Computed values

Formula	Symmetry	System	Functional	Remark	Computed band gap E_g [eV]	expt.
KCsH2Br4	I422, #97	same cell size and shape as CsKH2Cl4	HSE	-	5.73	-
Cs2GeP2	Ibam	-	HSE	-	1.95	-
Rh4W	I4/mmm, #139	-	PBEsol+DMFT	-	0.00	-
SrO2	Immm	-	HSE	-	4.29	-
GeS2	P4_12_12, #92	-	HSE	-	2.92	GeS2 (phase not stated): band gap = 3.4 eV
CdHgSe2	R3m, #160	-	HISS+SOC	-	0.69	-
Al5P4As	I-4, #82	-	RS-DDH	-	2.21	-
Ga2In2As3Sb	P3m1, #156	(0001) biaxial strain, ε_∥ = +1%, ε_⊥ = 0	sX-LDA	-	0.00	-
ZrS	P4/nmm, #129	(110) biaxial strain, ε_∥ = +1.6%, ε_⊥ = 0	HSE	-	0.00	unstrained ZrS (NaCl type, Fm-3m): band gap = 0 eV (a metal, no gap)
Na2TeF6	P-31m	-	DD-RSH-CAM	-	8.13	-
1T-PtS2	-	at a pressure of 1.5 GPa	LDA	doubtful: it relaxed to a cell whose proportions differ from the given one's by over 8%	0.00	PtS2 (P-3m1) at ambient pressure: band gap = 0.7 eV (powder, quoted from Hulliger)
Ga3Al3P2Sb4	P3m1	-	HSE	-	0.22	-
Pd2Au	Immm	-	HSE12s	-	0.00	-
ZrCaN2	R-3m, #166	(0001) plane strained biaxially by -0.5%	HSE	-	1.39	-
MnCa2O3	Immm, #71	-	BEEF-vdW	-	2.05	-
TaK3Se3S	Cm, #8	-	rev-vdW-DF2	-	2.37	-
Rh2MgO6	P-31m, #162	-	HSE	-	0.00	-
B2AsSb	P-4m2	-	GW (G0W0 from HSE06)	-	1.51	-
Zr2N2S	P-3m1, #164	ε_[0001] = -0.8%, uniaxial	HSE	-	1.48	Zr2N2S (P63/mmc): optical gap = 2.9 eV (film, nanostructure, 99 nm, ellipsometry)
BiCdSbF8	Cm, #8	-	LDA	-	3.86	-
TaSi4C4Sn	P3m1, #156	-	HSE	-	0.00	-
LuSH	P-6m2, #187	-	HSE	-	2.32	-
Zn2Cd4SeS3Te2	C2, #5	(001) plane strained biaxially by -3%	LAK	-	1.41	-
tetragonal Ru2Ge3	-	-	MN12-SX	-	1.19	band gap = 0.34 eV (tetragonal high-temperature phase, high-temperature phase, gap derived from resistivity, resistivity vs temperature)
Ca2KCsAs2	P4mm, #99	-	HSE	-	1.87	-
Cu2CdSiS2Te2	C2	+2% uniaxial strain along [001], other dimensions held	HSE	-	1.57	-
In5P4Sb	Cm, #8	-	r²SCAN+SOC	-	0.41	-
LaAlTe2	Pm	-1.2% uniaxial strain along [001]	MN15-L	-	0.57	-
Os3As2	P-3m1, #164	[0001], [11-20] shear strain component = +1.5%	HSE	-	0.00	-
Rb2H2Se	C2/c, #15	-	HSE	-	4.07	-
In3Sc2Sr	P4/mmm, #123	-	r²SCAN+SOC	-	0.00	-
HfScYMgO6	R3, #146	(0001) plane strained biaxially by -3.6%	GGA-PBEsol	-	4.53	-